DFT results

1. Ga₄Sb₂SeSn (space group I4̄2m): DFT (LDA) (remark: doubtful: it includes the strain energy of another functional's geometry) enthalpy of formation -0.16 eV per atom
2. MoNbSe₄ (space group Pmma): HSE06+D3(BJ) theoretical band gap 0.00 eV
3. InSc₃ (space group Pm3̄m): hybrid DFT (HSE06) electronic DOS in a window of about ±0.2 eV centered on the Fermi energy 1.401 states/eV per atom, average Fermi velocity 2.685 10⁵ m/s, GH 27.38 GPa, VRH Young's modulus 72.13 GPa, elastic tensor component C11 87.57 GPa, elastic tensor component C12 54.92 GPa
4. ordered Mg₀.₂₅Cd₀.₇₅Se₀.₅Te₀.₅ (space group Cmmm): DFT (PBEsol) (remark: without LO-TO splitting) highest-frequency Γ mode without LO–TO splitting 222 1/cm
5. InFeRh4Al2 (space group P4/mmm): MACE-MPA-0 (machine-learned potential) (remark: not the ground state) lowest ω_opt(Γ) (< 0 if imaginary) 111.1 1/cm
6. CrHf₂N₄Ti (space group P2/m): DFT (PBEsol) electronic DOS in a window of about ±0.4 eV centered on the Fermi energy 0.408 states/eV per atom, DOS spin polarization near EF -9.66 %, highest spin moment of any atom 1.232 Bohr magnetons, ΔE relative to the Cmmm configuration -22.76 meV per atom
7. Hf₂La₂O₅Se₂ (space group I4/mmm): DFT (r2SCAN) enthalpy of formation -3.45 eV per atom
8. LiMnSb (space group P4/nmm): DFT (r2SCAN) (remark: not the ground state) net spin moment 1.64 μ_B/atom
9. AgCoRu₂ (space group P4/mmm): PBEsol+DMFT theoretical band gap 0.00 eV
10. L10 CoPt (space group P4/mmm), +0.5% uniaxial strain along [001]: PBEsol+DMFT maximum PM-phase persistent d-shell moment 1.239 Bohr magnetons, largest instantaneous d-shell magnetic moment 1.787 Bohr magnetons, quasi-particle mass in units of the bare band mass 2.786
11. orthopyroxene magnesium metagermanate, (001) in-plane biaxial strain of -0.75%: DFT (LDA) hole conductivity effective mass (directional harmonic mean) 5.984 mₑ
12. Fe2Pt7 (space group Fmmm): DFT (r2SCAN) electronic DOS in a window of about ±0.2 eV centered on the Fermi energy 0.556 states/eV per atom, DOS spin polarization near EF -18.82 %, GH 85.91 GPa, VRH Young's modulus 230.8 GPa, highest spin moment of any atom 3.535 Bohr magnetons, Voigt-Reuss-Hill Poisson ratio ν_VRH 0.343
13. Ba₂Pt₆Si (space group C2/m): optB88-vdW (remark: doubtful: it includes the strain energy of another functional's geometry) enthalpy of formation -0.53 eV per atom
14. SiIBr2 (space group C2/m), on the lattice of GeIBr2: rev-vdW-DF2 hole conductivity effective mass (directional harmonic mean) 1.845 mₑ
15. C₂InSnTi₄ (space group P6̄m2): PET-OMAD-S (machine-learned potential) enthalpy of formation -0.79 eV per atom
16. cesium cobalt trichloride (space group P6₃/mmc), (0001) in-plane biaxial strain of +0.75%: DFT (PBEsol) volume per atom 25.7 Å³/atom; vs expt.: unstrained CsCoCl3 (P63/mmc): volume = 27.09 Å³/atom (diffraction)
17. AsIrTe (space group Pmn2₁): DFT (r2SCAN) (remark: doubtful: the gap is so narrow that the bands may be inverted) hole conductivity effective mass (directional harmonic mean) 0.268 mₑ
18. Na4In4As3P (space group P1): DFT (r2SCAN) theoretical band gap 0.60 eV
19. AlBCu₂S₄ (space group P1): DFT (PBEsol) CBM effective mass 0.48 mₑ
20. MgTe₂Zr (space group P6₃/mmc): MS2 theoretical band gap 0.28 eV
21. Cu₁₆Rh₄Ta₃Ti (space group P4̄3m), pressurized to 2 GPa: DFT (PBEsol) theoretical band gap 0.00 eV
22. Ba2RuHgN (space group P4/mmm): DFT (PBEsol) elastic tensor component C33 279.9 GPa, elastic tensor component C44 22.46 GPa, Voigt-Reuss-Hill Poisson ratio ν_VRH 0.297, polycrystalline longitudinal sound velocity 3.634 km s⁻¹, transverse acoustic velocity vT in polycrystalline form 1.952 km s⁻¹, elastic Debye temperature θD 222.6 K
23. xenon (space group Fmmm): rVV10 volume per atom 59.6 Å³/atom
24. magnesium silicon nitride (space group P6̄m2): DFT (LDA) electronic DOS in a window of about ±0.2 eV centered on the Fermi energy 0.562 states/eV per atom, average Fermi velocity 2.174 10⁵ m/s